Calculated properties

formula & space group & system & expt. & method & remark & result \\
\hline
BaCO$_{3}$ & #160 & - & BaCO3 (Pnma): volume 15.23 Å³/atom (298 K, diffraction) & HSEsol & - & cell volume per atom 15 Å^3/atom \\
ordered MgSn$_{0.5}$Ge$_{0.5}$S$_{3}$ & #146 & - & - & evGW@r²SCAN & - & theoretical bandgap 2.6 eV \\
TiB & P21/m & - & - & SevenNet-l3i5 (machine-learned potential) & - & highest Γ-point phonon frequency of the simulation cell 613.8 1/cm \\
TaTi$_{2}$C & #194 & - & - & GGA-PBEsol & - & theoretical bandgap 0.0 eV \\
cubic Cu$_{3}$N & - & - & formation enthalpy 74.4 kJ/mol (D0_9, 298.15 K) & RPA@r²SCAN & - & ΔH$_{f}$ 0.2 eV per atom \\
Cd2Hg4Se3S3 & P1 & - & - & LDA & - & cell volume per atom 26 Å^3/atom \\
V2Rh & Fd-3m & on the lattice of Fe2Rh & - & GGA-PBEsol & - & density of states N(E) averaged over approximately E$_{F}$ ± 0.2 eV 0.445 states/eV per atom \\
Ga$_{2}$AlAs$_{3}$ & #156 & (0001) biaxial strain, ε = +2.4% & - & DD-PBE0 & - & theoretical bandgap 0.8 eV \\
Cd3ZnSe4 & R3m & - & - & HSE & - & theoretical smallest valence-to-conduction band gap at the same k-point 1.583 eV \\
InGa2Al2As5 & R3m & - & - & r²SCAN & - & m$_{h}$* (harmonic average over directions) 0.197 m_0 \\
ordered Ta$_{0.5}$Nb$_{0.5}$As$_{0.5}$P$_{0.5}$ & #25 & - & - & WC & - & density of states N(E) averaged over approximately E$_{F}$ ± 0.2 eV 0.095 states/eV per atom \\
GeB$_{2}$Se$_{4}$ & #97 & - & - & LDA & - & ΔH$_{f}$ -0.1 eV per atom \\
CaMgPd$_{2}$Ge$_{2}$ & #164 & - & - & GAM & - & density of states N(E) averaged over approximately E$_{F}$ ± 0.2 eV 0.434 states/eV per atom \\
HfZrTa2Si2 & Cm & - & - & HSE03 & - & cell volume per atom 17 Å^3/atom \\
ordered In$_{0.25}$Ga$_{0.75}$Te$_{0.5}$S$_{0.5}$ & #156 & - & - & r²SCAN+D3(BJ) & - & cell volume per atom 27 Å^3/atom \\
LaZnAs & P63/mmc & - & - & r²SCAN & - & ΔH$_{f}$ -1.0 eV per atom \\
Cs$_{2}$BaCd$_{2}$O$_{4}$ & #12 & - & - & GGA-PBEsol & doubtful & m$_{h}$* (harmonic average over directions) 1.956 m_0 \\
YSc$_{2}$In$_{3}$TeS$_{5}$ & #8 & - & - & HLE17 & doubtful & conduction-band effective mass 1.01 m_0 \\
ZrIrIn$_{5}$ & #123 & - & - & r²SCAN & - & density of states N(E) averaged over approximately E$_{F}$ ± 0.2 eV 0.412 states/eV per atom \\
Cs$_{2}$HgGeSe$_{4}$ & #82 & - & - & HSE & without LO-TO splitting & ω$_{max}$(Γ) 268 1/cm \\
HfTi$_{4}$VN$_{6}$ & #156 & - & - & r²SCAN & - & ΔH$_{f}$ -1.8 eV per atom \\
WSi2C3 & Imm2 & +1.5% uniaxial strain along [001] & - & GGA-PBEsol & - & minimum optical phonon frequency ω$_{min}$ at the Γ point (imaginary modes negative) 169.0 1/cm \\
BaIr$_{2}$Ni & #160 & - & - & HSE & - & density of states N(E) averaged over approximately E$_{F}$ ± 0.2 eV 0.493 states/eV per atom; average v$_{F}$ 1.327 10⁵ m/s \\
Sc$_{2}$PdGa$_{3}$ & #156 & - & - & GGA-PBEsol & - & ΔH$_{f}$ -0.7 eV per atom \\
GaAl2P3 & P3m1 & -3.6% biaxial strain in the (0001) plane, other dimensions held & - & DD-RSH-CAM & - & theoretical smallest valence-to-conduction band gap at the same k-point 3.417 eV \\
SrCa$_{5}$Te$_{6}$ & #12 & - & - & HSE & - & ΔH$_{f}$ -1.9 eV per atom \\
Ga$_{3}$PSb$_{2}$ & #119 & - & - & HSE & - & cell volume per atom 26 Å^3/atom \\
HgZn$_{5}$S$_{4}$Te$_{2}$ & #8 & - & - & Stillinger-Weber (force field) & - & cell volume per atom 24 Å^3/atom \\
ZrV2C2 & Immm & - & - & HSE & - & density of states N(E) averaged over approximately E$_{F}$ ± 0.2 eV 0.276 states/eV per atom \\
Rb$_{2}$TlInO$_{4}$ & #10 & +2% biaxial strain in (010), no Poisson relaxation & - & r²SCAN & - & strain energy 7.813 meV per atom; average in-plane normal stress (+ tensile, − compressive) 3.663 GPa \\
KGaSi & #194 & - & - & LDA & without LO-TO splitting & ω$_{max}$(Γ) 391 1/cm \\
BaZn & #63 & - & - & GGA-PBEsol & - & dimensionless electron–phonon coupling λ$_{el}$-ph 0.636; mean free path l$_{e}$ of conduction electrons at 300 K 3.400 nm \\